First-principles data

According to DFT (PBE), NbWO4 (Cmmm) has a cell length a of 7.037 Å, a lattice constant b of 7.101 Å, a c lattice constant of 2.798 Å, a ρ_calc of 8.094 g cm⁻³, an average distance from each atom to its closest neighbor of 2.009 Å and a minimum nearest-neighbour distance of 1.972 Å.
According to DFT (PBE), vanadium substituting for titanium in manganese(II) titanate-I (1 of 8 replaced) has a cell length a of 5.130 Å, a c lattice constant of 14.31 Å, an average distance from the dopant site to its 6 nearest neighbors of 1.983 Å and a relative change in volume per atom of -0.591 %.
According to DFT (PBEsol), trigonal InGaN₂ (No. 156) has a cell length a of 3.354 Å, a c lattice constant of 5.500 Å, a ρ_calc of 6.587 g cm⁻³, an average distance from each atom to its closest neighbor of 1.993 Å and a minimum nearest-neighbour distance of 1.922 Å.
At the r2SCAN+D3(BJ) level, brucite (MgH₂O₂) shows a cell length a of 3.118 Å, a c lattice constant of 4.575 Å, a ρ_calc of 2.515 g cm⁻³, an average distance from each atom to its closest neighbor of 1.186 Å and a mean interlayer d-spacing of 4.575 Å. Experimentally, it has a = 3.15, c = 4.783 Å (brucite, trigonal, 300 K, synchrotron powder X-ray diffraction) and a density of 2.4 g/cm³ (brucite).
At the DFT (PBEsol) level, orthorhombic MgZrNi₂In (No. 65) shows a cell length a of 9.636 Å, a lattice constant b of 10.07 Å, a c lattice constant of 3.390 Å, a ρ_calc of 7.021 g cm⁻³, an average distance from each atom to its closest neighbor of 2.577 Å and an average distance from Mg to its 6 nearest neighbors of 2.692 Å.
At the DFT (PBEsol) level, monoclinic Mg₂SnSiN₄ (No. 7) shows a cell length a of 5.485 Å, a lattice constant b of 6.746 Å, a c lattice constant of 5.454 Å, a ρ_calc of 4.271 g cm⁻³, an average distance from each atom to its closest neighbor of 1.901 Å and a lattice parameter β (conventional cell) of 104.3 °.
According to DFT (PBE), tantalum substituting for hafnium (site 1 of 2) in tetragonal Hf₂GeSiO₈ (No. 82) (1 of 4 replaced) has a cell length a of 4.842 Å, a c lattice constant of 10.50 Å, an average distance from the dopant site to its 8 nearest neighbors of 2.187 Å and a relative change in volume per atom of -0.812 %.
According to DFT (PBEsol), monoclinic InGa₃N₄ (No. 6) has a cell length a of 5.321 Å, a lattice constant b of 3.260 Å, a c lattice constant of 5.685 Å and a lattice parameter β (conventional cell) of 90.12 °.
According to DFT (PBEsol), Li2BeSiO4 (C2221) has a cell length a of 6.857 Å, a lattice constant b of 6.918 Å and a c lattice constant of 6.107 Å.
According to DFT (PBE), rhombohedral yttrium orthoaluminate (No. 167) has a cell length a of 5.312 Å, a c lattice constant of 12.77 Å, a ρ_calc of 5.235 g cm⁻³, an average distance from each atom to its closest neighbor of 1.978 Å and a minimum nearest-neighbour distance of 1.911 Å. In the lab, YAlO3 (GdFeO3 type, Pnma) shows a density of 5.36 g/cm³.
At the DFT (r2SCAN) level, gallium substituting for tin in trigonal SnSi₃ (No. 156) (1 of 9 replaced) shows a cell length a of 3.995 Å, a c lattice constant of 6.683 Å and a relative change in volume per atom of -1.579 %.
At the DFT (r2SCAN) level, hexagonal tantalum digermanide (No. 180) shows a cell length a of 4.972 Å, a c lattice constant of 6.742 Å, a ρ_calc of 11.26 g cm⁻³, an average distance from each atom to its closest neighbor of 2.660 Å and an average distance from Ta to its 10 nearest neighbors of 2.792 Å. Experimentally, it has a = 4.95, c = 6.74 Å (hexagonal) and a density of 11.28 g/cm³ (CrSi2 type, pycnometric).
According to DFT (r2SCAN), bismuth substituting for zirconium (site 2 of 2) in orthorhombic Zr₃SiO₈ (No. 65) (1 of 6 replaced) has a cell length a of 6.642 Å, a lattice constant b of 6.682 Å, a c lattice constant of 6.349 Å, an average distance from the dopant site to its 6 nearest neighbors of 2.229 Å and a relative change in volume per atom of 2.166 %.
According to DFT (PBE), monoclinic W₃Ag (No. 10) has a cell length a of 2.701 Å, a lattice constant b of 4.551 Å and a c lattice constant of 5.448 Å.
At the DFT (r2SCAN) level, arsenic substituting for sulfur (next to 3 Cd and 1 Mg) in trigonal MgCdS₂ (No. 156) (1 of 18 replaced) shows a cell length a of 4.088 Å, a c lattice constant of 6.695 Å, an average distance from the dopant site to its 4 nearest neighbors of 2.592 Å and a relative change in volume per atom of 0.753 %.
At the DFT (PBEsol) level, rhombohedral Fe₃Co (No. 166) shows a cell length a of 7.910 Å and a c lattice constant of 2.430 Å.